First-principles data

We ran PET-OMat-S (machine-learned potential) on Hf2VC3 (space group No. 12) and found that its mean atomic volume is 11 Å3/atom. When a sheet of ordered GaTe0.5Se0.5 (space group No. 160) (N = 2 layers) is calculated with PET-OMat-S+D3(BJ) (machine-learned potential), the energy of cleavage is 0.3 J/m2. When the (11-20) surface plane of ordered Ga0.5Al0.5P (space group No. 160) (5.8 Å thick layer) is calculated with HSE06@PBE, the ionization potential (IP) is 6.0 eV. We ran PW91 on a sheet of ZrTeSe (remark: doubtful: it includes the strain energy of another functional's geometry) and found that its E_mix (reference: ZrTe2 and ZrSe2 sheets of the same type) is 8.523 meV atom⁻¹. We ran GGA-PBEsol on the (11-20) surface plane of θ-tantalum nitride (space group No. 187) (5.9 Å thick layer) and found that its average DOS within approximately ±0.2 eV of the Fermi level is 0.562 states/eV per atom. We ran GGA-PBE on the (001) surface of CsI3 (space group Pnma) (5.2 Å film) and found that its mean NN distance is 3.186 Å, its z_max − z_min of the slab's atomic positions is 5.476 Å and its shortest interatomic distance is 2.893 Å. We ran GGA-PBE on the (001) surface of BiS2 (space group C2/m) (4.4 Å film) and found that its mean NN distance is 2.405 Å, its z_max − z_min of the slab's atomic positions is 3.108 Å and its shortest interatomic distance is 2.106 Å. We ran GGA-PBE on a Cd dopant on an Al site in La2ScAlO6 (space group No. 148) (substituted fraction x = 1/4) and found that its M_tot per cell is 1 Bohr magnetons and its highest spin moment of any atom is 0.126 Bohr magnetons. We ran SevenNet-l3i5 (machine-learned potential) on neutral Ge on the Si site in ZrSi4GeN8 (space group No. 82) (supercell size: 28 atoms, reference: pure elements) and found that its E_form is 2.4 eV. When Ti3Co3Ge2Si (space group No. 174) is calculated with GGA-PBEsol, the mean atomic volume is 13 Å3/atom. We ran GGA-PBEsol on the (100) surface plane of SiC (silicon carbide) (space group No. 51) (4.5 Å thick layer) and found that its average DOS within approximately ±0.2 eV of the Fermi level is 0.474 states/eV per atom. We ran GGA-PBE on ZrTiInN (space group P-6m2) and found that its mean atomic volume is 16 Å3/atom. When ordered Ga0.4Al0.6As0.8Sb0.2 (space group No. 160) is calculated with PET-OMAD-S (machine-learned potential), the bulk modulus B_0 is 60 GPa. We ran vdW-DF-cx on a sheet of SnSTe (space group No. 156) (1 monolayer) (remark: doubtful) and found that its work function φ is 4.9 eV. We ran r2SCAN+D3(BJ) on a neutral S-site vacancy (site 2 of 5) in W2MoS5Te (space group No. 8) (supercell size: 27 atoms) and found that its avg. 1NN radial relaxation around the defect (+ outward, − inward) is -0.015 Å and its maximum displacement of a host atom from its unrelaxed position is 0.073 Å. When the (11-20) surface plane of ordered Cd0.5Zn0.5Se (space group No. 156) (8.4 Å thick layer) is calculated with PBE+D3(BJ) (remark: doubtful: it includes the strain energy of another functional's geometry), the surface energy σ is 0.4 J/m2. We ran SevenNet-l3i5+D3(BJ) (machine-learned potential) on InGa5P6 (space group No. 156) and found that its elastic stiffness coefficient c44 is 28.79 GPa. When the (0001) surface of Pb3Sn (space group P63/mmc) (11.3 Å film) is calculated with GGA-PBEsol, the average DOS within approximately ±0.2 eV of the Fermi level is 0.548 states/eV per atom. When a neutral Sb-on-Al antisite (next to 3 As and 1 Sb) in Al3As2Sb (space group Cm) (30-atom cell, from the pure elements) is calculated with PET-OMat-S (machine-learned potential), the E_form is 2.0 eV. We ran PET-OMat-S (machine-learned potential) on the neutral N interstitial in theta-Al2Cu (space group No. 140) (24-site supercell, μ_Cu at the Cu-rich limit) and found that its E_form is -1.4 eV. We ran GGA-PBEsol on a neutral Pt-site vacancy in SnPtS2Te2 (space group No. 8) (supercell size: 24 atoms, reference: pure elements) and found that its E_form is 1.8 eV. We ran r²SCAN on InAl5N6 (space group No. 146) and found that its mean atomic volume is 11 Å3/atom. We ran PET-OMat-S (machine-learned potential) on MgLa2TiO6 (space group No. 148) and found that its mean atomic volume is 12 Å3/atom. Measurements on MgLa2TiO6 (P21/c) find a volume of 12.10 Å³/atom (diffraction). When a neutral Zr-site vacancy in hexagonal Laves phase zirconium dialuminide (36-site supercell, μ_Al at the Al-rich limit) is calculated with GGA-PBEsol (remark: doubtful: the reference from which the result counts may be unsound), the E_form is 1.5 eV. When a neutral Mg vacancy in Mg4SnSiO8 (space group F-43m) (28-atom cell, from the pure elements) is calculated with PET-OMat-S (machine-learned potential), the E_form is 8.3 eV. We ran MACE-MPA-0 (machine-learned potential) on neutral Hf on the Zr site (4-fold site) in ordered Hf0.25Zr0.5Ti0.25O2 (space group No. 82) (supercell size: 24 atoms, reference: pure elements) and found that its E_form is -0.6 eV. We ran GGA-PBEsol on the (0001) surface plane of beta-silicon nitride (space group No. 176) (7.3 Å thick layer) and found that its ionization potential (IP) is 5.8 eV. We ran r2SCAN+rVV10 on a sheet of epsilon-GaTe (space group P-6m2) (3 layers) and found that its CBM depth below vacuum is 4.1 eV. When the (110) surface plane of cubic potassium antimonide (space group No. 225) (8.9 Å thick layer) is calculated with GGA-PBE (remark: doubtful: it includes the strain energy of another functional's geometry), the surface energy σ is 0.3 J/m2. We ran GGA-PBEsol on the (100) surface of Sn2ZnO3 (space group C2/m) (4.4 Å film) and found that its CBM depth below vacuum is 3.9 eV. When the (010) surface plane of GeSi2N4 (space group No. 11) (4.4 Å thick layer) is calculated with MACE-MPA-0 (machine-learned potential), the surface energy σ is 2.3 J/m2. We ran r²SCAN on the (100) surface plane of BiCuSeO (space group No. 129) (7.9 Å thick layer) and found that its ionization potential (IP) is 4.4 eV.